Computed values

Ca4PbO5 in I4/m; DFT (LDA); calculated band gap 2.40 eV
cubic cadmium peroxide in Pa-3; hybrid DFT (HSE06); calculated band gap 3.16 eV
RuCo2NiSi8 in P4/mmm, +3% biaxial strain in the (001) plane, other dimensions held; DFT (LDA); calculated band gap 0.00 eV
CaZn2P2 in P-3m1, -3% biaxial strain in the (0001) plane; HSE06@PBE; calculated band gap 1.62 eV
stannous bromide (SnBr2) in C2/m; LDA (VWN); calculated band gap 1.65 eV; vs expt.: SnBr2 (Pnma): band gap = 3.4 eV (powder, 300 K, diffuse reflectance)
cubic niobium stannide, +1.6% uniaxial strain along [001], other dimensions held; WC; calculated band gap 0.00 eV; vs expt.: unstrained Nb3Sn (A15, Pm-3n): band gap = 0 eV (a metal, no gap)
ZrNbMoP3 in R3, on the lattice of TaNbMoP3; DFT (r2SCAN); calculated band gap 0.00 eV
Mg4Pd3AuAl2 in C2; optB86b-vdW; calculated band gap 0.00 eV
KLuO2 in P6_3/mmc; B3PW91; calculated band gap 5.68 eV
Sc2RuPd in Fm-3m; HSE12; calculated band gap 0.00 eV
graphite (carbon) in P6_3/mmc, +2% uniaxial strain along [1-100], other dimensions held; HISS; calculated band gap 0.00 eV; vs expt.: unstrained C (graphite, P63/mmc): band gap = 0.0 eV (0 K)
ScInSe2 in P6_3/mmc, -2% biaxial strain in the (0001) plane; evGW@r²SCAN; calculated band gap 0.54 eV
SnPb3CGe3 in P3m1; DFT (LDA); calculated band gap 0.00 eV
Pb3ZnSnTe5 in R3m, on the lattice of Pb3CdSnTe5; rev-vdW-DF2 (remark: doubtful: this method may have relaxed the cell to another structure than the given one); calculated band gap 0.34 eV
ScAsO3 in R3m; hybrid DFT (HSE06); calculated band gap 5.66 eV
hexagonal close-packed nickel; hybrid DFT (HSE06) (remark: doubtful: the cell isn't fully relaxed); calculated band gap 0.00 eV; vs expt.: Ni (phase not stated): band gap = 0 eV (a metal, no gap)
NaLiS in P4/nmm; hybrid DFT (HSE06); calculated band gap 4.22 eV
cubic boron monoarsenide; GW (G₀W₀@PBEsol); calculated band gap 1.81 eV; vs expt.: band gap = 1.82 eV (zincblende)
BaSrICl3 in R3m; hybrid DFT (HSE06); calculated band gap 5.80 eV
AgCs2GaF6 in P-3m1, on the lattice of AgTl2GaF6; DFT (r2SCAN); calculated band gap 3.94 eV
Cd2MnS3 in P6_3mc, +3% biaxial strain in the (11-20) plane, other dimensions held; hybrid DFT (HSE06) (remark: not the ground state); calculated band gap 1.78 eV
Sn3Ge3C2 in R3m; rSCAN; calculated band gap 0.00 eV
BiScSb2S6 in R3m; r²SCAN+D3(BJ); calculated band gap 1.05 eV
PbZn2SeTe2 in Cm; AM05; calculated band gap 1.05 eV
LaCu4In in F-43m, +2% biaxial strain in the (001) plane, other dimensions held; DFT (PBEsol); calculated band gap 0.00 eV
La3YO in Pm-3m; WC; calculated band gap 0.00 eV
Sr2CaSe3 in P-3m1, on the lattice of Sr2CaS3; DFT (PBEsol); calculated band gap 1.63 eV
RbC2N2Br in C2/m; DSH; calculated band gap 9.45 eV
Ga2NAs in P-4m2, +1.5% shear strain between [110] and [001]; DFT (PBEsol); calculated band gap 0.00 eV
zirconium oxide (ZrO2) in C2/m, on the lattice of SnO2; HSEsol; calculated band gap 5.57 eV; vs expt.: unstrained ZrO2 (phase not stated): band gap = 5.8 eV
Mg2SeTe in R-3m; MGGAC; calculated band gap 1.59 eV
Cd4MgSe5 in R-3m; hybrid DFT (HSE06); calculated band gap 0.68 eV